DFT results

Within SevenNet-l3i5 (machine-learned potential), GaVAl6O12 (No. 146) is found to have a K0 of 227 GPa.
Within DFT (PBE), the CoRh (10-10) surface (No. 166) (d_slab = 4.6 Å) is found to have an average nearest-neighbour interatomic distance of 2.462 angstrom, a geometric slab thickness excluding atomic radii of 3.432 angstrom and a minimum distance between any two atoms of 2.413 angstrom.
A substitutional Fe impurity at the Mo site (site 1 of 4) in Mo4SSeTe6 (No. 6) (1 of 8 replaced) was studied in MACE-MPA-0 (machine-learned potential) (remark: doubtful: it includes the strain energy of another functional's geometry), where its energy of substitution equals 1.36 eV.
Sn2GeC (No. 115) was studied in PET-OMAD-S (machine-learned potential), where its volume equals 21.6 Å³ per atom.
Within DFT (PBEsol), NbZrHfGeO8 (No. 6) is found to have a mean density of states in a window of roughly ±0.4 eV centred on EF of 0.223 states/eV per atom.
Within vdW-DF-cx, the (110) surface of TiSiGe (F222) (4.3 Å film) is found to have a WF of 3.65 eV.
Within rev-vdW-DF2, HgCd5S6 (No. 6) is found to have a formation enthalpy of -0.66 eV/atom.
Within DFT (r2SCAN), GaInSSe (No. 160) is found to have an electron effective mass m* of 0.17 m_e.
Within DFT (LDA), a sheet of MoSTe (No. 8) (1 monolayer) (remark: doubtful) is found to have a direction-averaged hole mass mh (harmonic mean) of 1.144 m_e.
the HgCd4S5 (11-20) surface (No. 160) (d_slab = 6.2 Å) was studied in DFT (PBEsol), where its electron affinity χ equals 4.26 eV.
Sb substituting for Te (site 1 of 2) in In3GaTe2Se2 (P3m1) (1 in 8) was studied in DFT (LDA) (remark: doubtful: it includes the strain energy of another functional's geometry), where its energy of substitution equals 1.20 eV.
Sn2ZrHfO8 (No. 2) was studied in DFT (PBE), where its electron effective mass m* equals 0.39 m_e.
Pt8SiGe3 (No. 139) was studied in DFT (PBEsol), where its mean density of states in a window of roughly ±0.4 eV centred on EF equals 0.271 states/eV per atom and its Pt2Si–Pt2Ge mixing energy (I4/mmm endmembers as reference) equals 3.545 meV atom⁻¹.
Neutral interstitial S in ZnCdS2 (No. 186) (32-atom supercell, referenced to the pure elements) was studied in BLYP+D3(BJ), where its formation energy E_f equals 1.23 eV.
Within DFT (PBE), the (110) surface of rock-salt PbTe (Fm-3m) (18.6 Å film) is found to have a surface energy per unit area of 0.26 J/m2.
The neutral Cu interstitial in Se (elemental selenium) (No. 152) (27-atom simulation cell) was studied in r2SCAN+D3(BJ), where its calculated maximum gap around the Fermi energy equals 0.423 eV and its calculated energy of the lowest unoccupied state relative to the highest occupied state equals 0.000 eV. Experiment gives undoped Se (hexagonal selenium, P3121) a band gap of 1.8 eV (quoted experimental value).
Ga3YO6 (No. 146) was studied in DFT (r2SCAN) (remark: doubtful: it includes the strain energy of another functional's geometry), where its formation enthalpy equals -2.50 eV/atom.
A substitutional Li impurity at the Ni site (4-fold site) in NiGa2O4 (nickel gallium oxide) (No. 160) (1 of 4 replaced) was studied in DFT (PBE), where its a-axis lattice constant equals 5.942 angstrom, its cell parameter along the c axis equals 14.38 angstrom, its average distance from the impurity site to the 4 nearest atoms equals 1.977 angstrom and its change in average atomic volume equals -1.278 %.
Within DFT (PBE), the CoVSi (100) surface (No. 62) (d_slab = 8.9 Å) is found to have a surface energy per unit area of 3.10 J/m2.
Within DFT (LDA), a sheet of 1T-SnSSe (2L) (remark: doubtful) is found to have an ionization potential (IP) of 6.06 eV.
the Li4SiGeO6 (010) surface (No. 8) (d_slab = 9.5 Å) was studied in HSE06@PBE, where its ionization potential (IP) equals 7.34 eV.
A neutral vacancy on the Br sublattice in rock-salt rubidium bromide (32-atom simulation cell) was studied in optB88-vdW (remark: doubtful: the moment doesn't fit the electron count, so bands are partly filled on this k-mesh), where its total spin moment ms of the cell equals 0.750 μB and its maximum local spin moment equals 0.099 μB.
Within GFN1-xTB (tight binding), a substitutional Al impurity at the Si site (site 2 of 3) in SnSi5Ge6 (No. 25) (1 of 10 replaced) is found to have a calculated energy of the lowest unoccupied state relative to the highest occupied state of 0.000 eV.
Within AM05, a neutral O vacancy (next to 1 Ru and 2 Ti) in TiRuO4 (P-421m) (24-atom cell, from the pure elements) (remark: doubtful: it includes the strain energy of another functional's geometry) is found to have a formation energy E_f of 3.03 eV.